Calculated properties

When Ni3 Sn4 (C2/m) is measured, the volume is 17.86 Å³/atom (diffraction). Ni3 Sn4 (C2/m, No. 12) was studied in optB88-vdW, where its cell volume per atom equals 18.4 Å³ per atom. Within RPBE, Ca12Al14O33 (I-4) is found to have a cell volume per atom of 15.4 Å³ per atom. In the lab, Fe2O3 (R-3c) shows a volume of 10.06 Å³/atom (diffraction). alpha-diiron trioxide (R-3c, No. 167) was studied in rev-vdW-DF2, where its cell volume per atom equals 9.8 Å³ per atom. Within RPBE, Bi2 O5 Sr2 (Pnma, No. 62) (remark: it relaxed far from the starting structure) is found to have a cell volume per atom of 25.7 Å³ per atom. Experimentally, TiSi2 (Fddd) has a volume of 14.14 Å³/atom (diffraction). Within r2SCAN+D3, C54-titanium disilicide is found to have a cell volume per atom of 13.7 Å³ per atom. When CrF2 (P21/c) is measured, the volume is 12.96 Å³/atom (diffraction). Within r2SCAN+D3, CrF2 (P21/c) (remark: D3 may have made this false) is found to have a cell volume per atom of 12.8 Å³ per atom. When P1 Rb1 Se6 (Pca21) is measured, the volume is 28.92 Å³/atom (293 K, diffraction). P1 Rb1 Se6 (Pca21, No. 29) was studied in r2SCAN+rVV10, where its cell volume per atom equals 28.8 Å³ per atom. Experiment gives K2S (Fm-3m) a volume of 33.65 Å³/atom (diffraction). Within PBE, antifluorite dipotassium monosulfide is found to have a cell volume per atom of 34.6 Å³ per atom. In experiments on MnSe2 (Pa-3), the volume is 22.02 Å³/atom (diffraction). pyrite-type MnSe2 (Pa-3) was studied in r2SCAN+D3 (remark: D3 may have made this false), where its cell volume per atom equals 21.4 Å³ per atom. In experiments on BaClF (P4/nmm), the volume is 23.25 Å³/atom (diffraction). Within optB86b-vdW, matlockite-type barium chlorofluoride (P4/nmm, No. 129) is found to have a cell volume per atom of 23.0 Å³ per atom. Within revPBE+D3, epsilon-tellurium(IV) iodide is found to have a cell volume per atom of 40.2 Å³ per atom. LiBaF3 (Pm-3m) was studied in HSE06+D3, where its cell volume per atom equals 12.3 Å³ per atom.